Cu₂MnSiSe₄ (I4̄2m) (+1.6% (001) biaxial strain) was studied in M06-SX, where its calculated electronic band gap equals 2.00 eV.

Nb3MoRu2 (Cmmm) (+1.5% biaxial strain in the (001) plane) was studied in GGA-PBEsol, where its lowest zone-center optical phonon frequency (negative if imaginary) equals 114.8 cm^-1.

Within HISS+SOC, CaLaZnSbO6 (Cm) (remark: doubtful) is found to have a direction-averaged hole mass mh (harmonic mean) of 0.852 mₑ.

Hf₂CoN (Cmcm) (uniaxial ε_[010] = -2.4%, ε⊥ = 0) was studied in PET-MAD-S 1.6 (machine-learned potential) (remark: without LO-TO splitting), where its maximum zone-center phonon frequency (no LO-TO splitting) equals 521 cm^-1.

Nb₃N (P6̄m2) (lattice parameters set to Re₃N values) was studied in HSE, where its mean density of states in a window of roughly ±0.2 eV centred on EF equals 0.584 states/eV per atom and its mean carrier speed at the Fermi energy equals 4.717 10⁵ m/s.

Y₂RhSi₂ (P4/mbm) was studied in PET-OMAD-S (machine-learned potential), where its E_f equals -1.00 eV atom⁻¹.

Within GGA-PBEsol, MgCd₃Zn₂Se₆ (P1) is found to have an E_f of -0.70 eV atom⁻¹.

Ga₂Se₂S (Cm) (-3% (100) biaxial strain) was studied in PBE0+SOC, where its calculated minimum direct band gap equals 2.645 eV.

LiF (lithium fluoride) (P6₃/mmc) was studied in r²SCAN, where its lattice constant a equals 3.280 Å, its unit cell dimension c equals 4.000 Å, its mass per unit volume equals 2.312 g/cm³ and its mean nearest-neighbour (NN) spacing equals 1.894 Å. Experiment gives LiF (Fm-3m) a density of 2.64 g/cm³ (single crystal, 295.4 K).

Within HSE06+D3, In2Se2BrI (Cm) (on the lattice of In2Te2BrI) is found to have a mean nearest-neighbour (NN) spacing of 2.601 Å and an avg. NN distance at the Se site (3 neighbors) of 2.669 Å.

Within r²SCAN, PbLaNaSeTe₂ (Cmcm) is found to have a lowest zone-center optical phonon frequency (negative if imaginary) of -43.04 cm^-1, a mean clamped-ion dielectric constant of 9.864 and an isotropically averaged refractive index n(λ → ∞) of 3.141.

Within r²SCAN, scheelite-type sodium bismuth double tungstate (I4̄) is found to have a low-frequency dielectric constant of 31.3. Experimentally, Na0.5Bi0.5WO4 (tetragonal scheelite, I41/a) has a static permittivity of 25.7 (ceramic, TE01delta dielectric resonator).

ordered CaHf₀.₅Ti₀.₅Sb₂ (P2/m) was studied in GGA-PBEsol (remark: without LO-TO splitting), where its maximum zone-center phonon frequency (no LO-TO splitting) equals 213 cm^-1.

Within PET-OMAD-S (machine-learned potential), WTiGe₂ (P6̄m2) is found to have an E_f of -0.19 eV atom⁻¹.

ZrPdNiAl (F-43m) was studied in SevenNet-0 (machine-learned potential) (remark: without LO-TO splitting), where its maximum zone-center phonon frequency (no LO-TO splitting) equals 240 cm^-1.

LiCo₂Si (Fm3̄m) was studied in PBEsol+SOC, where its mean density of states in a window of roughly ±0.2 eV centred on EF equals 0.599 states/eV per atom.

Sc₂ZnIn (P4/mmm) (shear strain of +2.25% between the [100] and [001] directions) was studied in HSE (remark: without LO-TO splitting), where its maximum zone-center phonon frequency (no LO-TO splitting) equals 227 cm^-1.

LiAuO₂ (C2/m) was studied in PBEsol+D3(BJ) (remark: doubtful), where its direction-averaged hole mass mh (harmonic mean) equals 1.665 mₑ.

Within MACE-MPA-0 (machine-learned potential), Ta₄W (R3̄m) (uniaxially strained by -4.5% along [112̄0]) is found to have a cell volume per atom of 17.6 Å³ per atom.

Within r²SCAN, Ta₄HfNb₃C₄ (P1) is found to have an incompressibility of 239 GPa.

Within PBEsol+DMFT, hcp titanium (shear strain of +5.4% between the [0001] and [112̄0] directions) is found to have a largest paramagnetic-state d-shell local moment at long times of 0.156 Bohr magnetons, a largest unscreened (instantaneous) d-shell local moment of 1.680 Bohr magnetons and a m*/m_band of 1.214.

Within HSE, In₂CO (I4̄2d) is found to have a cell volume per atom of 16.3 Å³ per atom.

BaScMg₂In₂ (P3̄m1) was studied in optB86b-vdW, where its E_f equals -0.31 eV atom⁻¹.

SnPtTe4 (Imma) was studied in LDA, where its cell volume per atom equals 29.0 Å³ per atom.

InScAu₂Si₂ (P6̄m2) was studied in OFR2, where its cell volume per atom equals 18.1 Å³ per atom.

FeZn3Te4 (P-42m) was studied in PET-OMat-S (machine-learned potential), where its shear modulus (VRH average) equals 21.86 GPa, its Young's modulus (Voigt–Reuss–Hill average) equals 56.44 GPa, its highest phonon frequency at q = 0 for the cell used in the calculation equals 207.7 cm^-1, its Poisson's ratio from the Hill-averaged bulk and shear moduli equals 0.291, its longitudinal sound speed in the polycrystalline material equals 3.708 km s⁻¹ and its S-wave velocity of the polycrystalline material equals 2.014 km s⁻¹.

Al₃As₂Sb (P3m1) ((0001) plane strained biaxially by +2%, remaining dimensions unchanged) was studied in GGA-PBEsol, where its E_strain equals 9.140 meV/atom and its average in-plane stress (σxx + σyy)/2 (tensile > 0) equals 2.855 GPa.

SrRh₂As₂ (I4/mmm) (uniaxially strained by +3.6% along [001]) was studied in MS2, where its cell volume per atom equals 19.9 Å³ per atom.

PbSi₂CGe₂ (P3m1) was studied in PET-OMat-S (machine-learned potential), where its cell volume per atom equals 21.0 Å³ per atom.

Within GGA-PBEsol, MgCd₅S₂Te₄ (P3m1) is found to have a cell volume per atom of 30.6 Å³ per atom.

Ni₅Al₃ (Cmmm) ((100) plane strained biaxially by +2%, remaining dimensions unchanged) was studied in LDA (VWN), where its mean density of states in a window of roughly ±0.2 eV centred on EF equals 0.522 states/eV per atom.

In4SnO8 (C2/m) was studied in r²SCAN, where its E_f equals -1.76 eV atom⁻¹.